rhombohedral CdGe2 (#166) by DFT (LDA) => calculated band gap Eg 0.00 eV
W3GaC2 (P63/mmc) by AM05 => calculated band gap Eg 0.00 eV
monoclinic Pb3MoO6 (#12) by DFT-PBEsol => calculated band gap Eg 0.83 eV
rhombohedral ordered Hf0.5Ti0.5NiSi (#160) by DFT-HSE06 => calculated band gap Eg 0.97 eV
NbNiSi3 (Cmmm), -1.6% uniaxial strain along [001] by DFT-r2SCAN => calculated band gap Eg 0.00 eV
monoclinic MgZrGa6 (#8) by DFT-HSE06 => calculated band gap Eg 0.00 eV
cubic RuCrCoGa (#216) by r2SCAN+rVV10 => calculated band gap Eg 0.00 eV
tetragonal AgGaTe2 (#115) by B1WC => calculated band gap Eg 0.52 eV; vs lab value: AgGaTe2 (I-42d): band gap = 1.32 eV
tetragonal Fe4IrGa5 (#123), on the lattice of Fe4IrAl5 by DFT-r2SCAN => calculated band gap Eg 0.00 eV
rhombohedral Ti3PtS8 (#166), at 1.5 GPa by HSE06+D3(BJ) => calculated band gap Eg 0.68 eV
Rh4CuAl5 (P4/mmm), +2.4% biaxial strain in the (001) plane, other dimensions held by DFT-r2SCAN => calculated band gap Eg 0.00 eV
rhombohedral ScNiO3 (#161) by DFT-PBEsol => calculated band gap Eg 0.00 eV
monoclinic TiPtAg2 (#11), on the lattice of TiPtCo2 by HSE12s => calculated band gap Eg 0.00 eV
tetragonal IrCoPb2 (#123) by TASK => calculated band gap Eg 0.00 eV
rhombohedral V6NO (#148) by BLYP => calculated band gap Eg 0.00 eV
orthorhombic CTe2 (#64) by DFT (LDA) (remark: doubtful: it relaxed to a cell whose proportions differ from the given one's by over 8%) => calculated band gap Eg 0.00 eV
orthorhombic Al3Sb2As (#63) by DFT-HSE06 => calculated band gap Eg 0.00 eV
LaCuOS (P4/nmm) by PBEsol+U => calculated band gap Eg 2.06 eV; vs lab value: band gap = 3.14 eV (tetragonal layered LaCuOS-type, powder, optical absorption edge)
RhNiSi3Ge (Cm) by DFT-HSE06 => calculated band gap Eg 0.00 eV
trigonal AlIn2N2P (#156) by DFT (LDA) => calculated band gap Eg 0.00 eV
monoclinic C34H28N4 (#12), at 3 GPa by DFT (LDA) => calculated band gap Eg 0.74 eV
rhombohedral LaFCl2 (#160), at 4 GPa by DFT-r2SCAN => calculated band gap Eg 4.59 eV
HfZrTiRuN4 (P2/m), +3% biaxial strain in the (001) plane by DFT-PBEsol => calculated band gap Eg 0.00 eV
orthorhombic Rh2NiCuAl4 (#38), at 5 GPa by DFT-r2SCAN => calculated band gap Eg 0.00 eV